Formula, Symmetry, System, Method, Remark, Result, expt.
Cu2MoSe4, I-42m, +3.6% shear strain between [100] and [001], HSE06, -, onset of strong absorption (10 per μm) 2.134 eV; reflectance at 589 nm 37.01 %; refractive index at 589 nm 4.070; extinction coefficient at 589 nm 0.377; refractive index at 193 nm 1.647; extinction coefficient at 193 nm 1.547, -
tetragonal SrMg2Co4Si4, "I-42m, No. 121", at 5 GPa, r2SCAN, -, volume 14.8 Å³/atom, -
rhombohedral Hf3Ru4Zn, "R-3m, No. 166", +3% biaxial strain in the (0001) plane, SevenNet-0 (machine-learned potential), -, volume 16.7 Å³/atom, -
SrAg5, F-43m, -, HSE06, -, bulk modulus 59 GPa, -
Ta3TiC4, Pm-3m, -, TM, -, formation energy -0.81 eV/atom, -
Hf3ZrO8, I-42m, +2% biaxial strain in the (001) plane, HSE06@PBE, -, calculated band gap 6.04 eV, -
tetragonal CdAs2, "I4_122, No. 98", -, HSE06, -, volume 25.4 Å³/atom, -
orthorhombic Ge3SiC, "Ima2, No. 46", -, PET-OMAD-S (machine-learned potential), without LO-TO splitting, highest zone-center phonon frequency 720 cm-1, -
orthorhombic MnIrZn4, "Immm, No. 71", -, PBEsol, not the ground state, longitudinal speed of sound in a polycrystal 4.846 km/s; transverse speed of sound in a polycrystal 2.634 km/s; elastic Debye temperature 368.4 K, -
monoclinic Co4PdPt, "Cm, No. 8", no spin, PBEsol, -, volume 11.7 Å³/atom, -
monoclinic SnVS3Se, "Pm, No. 6", -, r2SCAN+rVV10, -, net magnetic moment 0.17 μB/atom, -
SrTiO3, R3c, -, HSE06, -, calculated band gap 3.56 eV, "SrTiO3 (cubic perovskite, Pm-3m): band gap = 3.2 eV"
tetragonal ScHfCoZn, "P4mm, No. 99", -, MACE-MPA-0 (machine-learned potential), -, elastic constant C44 44.74 GPa; Poisson's ratio (Hill average) 0.289; longitudinal speed of sound in a polycrystal 4.185 km/s; transverse speed of sound in a polycrystal 2.279 km/s; elastic Debye temperature 294.9 K, -
rhombohedral YOBr, "R-3m, No. 166", -, rev-vdW-DF2, -, hole mass (harmonic mean over directions) 2.225 m_e; shear modulus (Hill average) 19.33 GPa; Young's modulus (Hill average) 49.90 GPa; elastic constant C11 119.8 GPa; elastic constant C12 42.19 GPa, -
monoclinic Mn3AlTe6, "Pm, No. 6", at 1.5 GPa, v2-sregTM, -, density of states within about 0.2 eV of the Fermi level 0.398 states/eV per atom; spin polarisation near the Fermi level 33.86 %; largest spin moment on one atom 3.528 μB, -
orpiment (As2S3), -, -1.2% uniaxial strain along [001], evGW0@r2SCAN, -, calculated smallest direct gap 3.202 eV, "unstrained As2S3 (phase not stated): smallest direct gap = 2.9 eV (single crystal, 10 K, strong direct-transition edge, optical absorption)"
monoclinic BaFe2As4O14, "C2/c, No. 15", -, PBEsol, not the ground state, net magnetic moment 0.48 μB/atom, -
2H-MoTe2, -, +2.25% shear strain between [1-100] and [0001], r2SCAN0, -, calculated smallest direct gap 2.211 eV, "MoTe2 (P63/mmc): smallest direct gap = 1.06 eV (roughly, as the A exciton's energy, at an unstated temperature, by spectroscopic ellipsometry, on exfoliated multilayer flakes)"
hexagonal Mo2Cu3Ni3, "P-6m2, No. 187", -, PBEsol, -, density of states within about 0.2 eV of the Fermi level 1.293 states/eV per atom, -
monoclinic Ni3Cu2Co2, "C2/m, No. 12", -, PBEsol, -, volume 10.6 Å³/atom, -
trigonal Sr2SnTe3, "P-3m1, No. 164", -, r2SCAN, -, volume 36.2 Å³/atom, -
tetragonal Ni5InAs, "P4/mmm, No. 123", -, SevenNet-0 (machine-learned potential), -, formation energy -0.17 eV/atom, -
triclinic C12H12N2Te2, "P-1, No. 2", at 3 GPa, r2SCAN+D3(BJ)-ATM, -, volume 9.7 Å³/atom, "C12H12N2Te2 (P-1) at ambient pressure: volume = 11.63 Å³/atom (93 K, diffraction)"
cubic TaIrCu4, "F-43m, No. 216", -, r2SCAN, -, volume 12.6 Å³/atom, -
monoclinic Al4Te3O3, "Cm, No. 8", -, HSE06, -, formation energy -1.61 eV/atom, -
tetragonal HfNb2In, "P4/mmm, No. 123", -, r2SCAN, doubtful: the cell is unstable against strain in DFT, elastic constant C11 149.9 GPa; elastic constant C12 191.8 GPa; elastic constant C13 91.91 GPa; elastic constant C33 233.3 GPa; elastic constant C44 67.60 GPa, -
cubic Mg6SnO8, "Fm-3m, No. 225", -0.75% biaxial strain in the (001) plane, HSE06, -, "calculated smallest direct gap 5.626 eV; energy relative to the unstrained cell 1.084 meV/atom; mean in-plane stress, positive in tension -2.034 GPa", -
naphthalene (C10H8), -, at 0.5 GPa, TASK, -, calculated smallest direct gap 3.690 eV, C10H8 (P21/c) at ambient pressure: band gap = 5.0 eV (lower end of the quoted range of measured gaps)
monoclinic CaPb2Te3, "C2/m, No. 12", -, PBEsol, doubtful, hole mass (harmonic mean over directions) 0.778 m_e, -
monoclinic Fe8Al2Si, "C2/m, No. 12", spins ferromagnetic, r2SCAN, -, calculated band gap 0.00 eV, -
triclinic C10H10AuN2Te8, "P-1, No. 2", -, HSE06+D3(BJ), -, calculated band gap 0.00 eV, -
monoclinic Zr4RuSi4, "C2/m, No. 12", +2.4% shear strain between [010] and [001], TM, -, density of states within about 0.2 eV of the Fermi level 0.469 states/eV per atom, -